DFT results

Q: What does r2SCAN+U give for dinickel diphosphate (Ni2P2O7) in Fdd2, orthorhombic (remark: not an altermagnet)?
A: The spin polarisation of a current along its best direction is 0.00 %, the largest altermagnetic splitting is 0.00 eV and the mean altermagnetic splitting is 0.000 eV.

Q: What does r2SCAN+rVV10 give for 3R-calcium disilicide in R-3m, rhombohedral?
A: The density is 2.40 g/cm³, the energy above competing phases is -13 meV/atom, the cohesive energy is 4.40 eV/atom and the states at Fermi level is 0.22 per eV per atom.
In the lab, CaSi2 (C12, R-3m) shows a density of 2.5 g/cm³.

Q: What does r²SCAN give for YHf3N5 in Cmcm?
A: The volume is 13 Å³ per atom.

Q: What does r2SCAN+rVV10 give for YZrAsS5 in P63mc, hexagonal?
A: The calculated least direct gap is 1.47 eV.

Task: estimate the r2SCAN+DMFT at 600 K with a fixed double counting, paramagnetic result for ScTi4Mn2 in I4/mmm (double counting: fixed, bands: r2scan, kelvin: 600).
Answer: paramagnet's gap by DMFT 0.0 eV, paramagnet's largest lasting local moment along one axis by DMFT 0.86 μB and largest instantaneous local moment along one axis by DMFT 2.16 μB

Task: estimate the r2SCAN+U+rVV10 result for Bi2CoSnO6 in C2/c, monoclinic.
Answer: volume 13 Å³ per atom

Task: estimate the r2SCAN+U+rVV10 result for TiCO3 in P-1.
Answer: calculated band gap 0.0 eV

Q: What does r²SCAN give for HfZr3W3 in P6mm, hexagonal?
A: The calculated band gap is 0.0 eV.

Q: What does AFQMC on cohesion (against r2SCAN) give for Be2SiON2 in I-4m2, tetragonal?
A: The correction by AFQMC to the cohesive energy is -0.06 eV per atom.

Q: What does r²SCAN give for RhF2 in P21/c, monoclinic?
A: The density is 5.94 g/cm³, the energy above competing phases is 221 meV/atom and the cohesive energy is 3.79 eV/atom.

Task: estimate the r2SCAN+rVV10 result for Cu3As2 in C2/m, monoclinic.
Answer: volume 16 Å³ per atom

Q: What does AMSET (on r2SCAN's bands) give for SbI2Cl in Pnma, orthorhombic (light: 405, lifetime: 1, gap: HSE06, bands: semilocal)?
A: The mobility of electrons in the cell is 8.1 cm²/(V s) and the mobility of holes in the cell is 3.2 cm²/(V s).

Q: What does r²SCAN give for RbKBa5MgFe4W2O19 in P63mc, hexagonal?
A: The largest atomic moment is 3.64 μB, the magnetisation is 0.00 T and the lead of parallel spins over the best other order is -449 meV per magnetic atom.

Task: estimate the r²SCAN result for Ti2RuO6 in I41/amd.
Answer: energy of formation -2.5 eV per atom

Q: What does r2SCAN0 give for silicon(IV) oxide (SiO2) in I-43m, cubic?
A: The calculated band gap is 8.7 eV.
As measured, SiO2 (hexagonal, P3121) has a band gap of 8.9 eV (direct).

Q: What does r²SCAN give for Zr10RhSnSb4 in I422, tetragonal?
A: The shear modulus is 51 GPa and the Young's modulus is 135 GPa.

Task: estimate the r2SCANh result for BaCu3O4 in P2/m, monoclinic.
Answer: volume 13 Å³ per atom
Experiment gives BaCu3O4 (Cmmm) a volume of 14.80 Å³/atom (diffraction).

Q: What does r²SCAN give for Ti3Ni4P4 in Pm?
A: The density is 5.80 g/cm³, the energy above competing phases is -12 meV/atom, the cohesive energy is 5.22 eV/atom and the states at Fermi level is 0.23 per eV per atom.

Task: estimate the r²SCAN result for palladium ditelluride (PdTe2) in R-3m, rhombohedral.
Answer: density 7.64 g/cm³, energy above competing phases 21 meV/atom, cohesive energy 3.19 eV/atom and states at Fermi level 0.42 per eV per atom
Experimentally, PdTe2 (CdI2 type, P-3m1) has a density of 8.29 g/cm³ (polycrystal).

Task: estimate the r²SCAN result for the (111) facet of tulameenite (FePt2Cu).
Answer: surface energy 1.8 J/m²

Task: estimate the r²SCAN result for Ti6CuGa in Pmna, orthorhombic.
Answer: density 5.55 g/cm³, energy above competing phases 14 meV/atom, cohesive energy 4.56 eV/atom and states at Fermi level 0.91 per eV per atom

Q: What does r2SCAN+rVV10 give for ZrSn2Se6 in P21/m?
A: The density is 5.51 g/cm³, the energy above competing phases is 44 meV/atom and the cohesive energy is 4.01 eV/atom.

Q: What does SCAN give for vanadium dioxide fluoride (VO2F) in P1, triclinic?
A: The volume is 12 Å³ per atom.

Task: estimate the r²SCAN result for NaRuO3 in Pnma, orthorhombic.
Answer: volume 11 Å³ per atom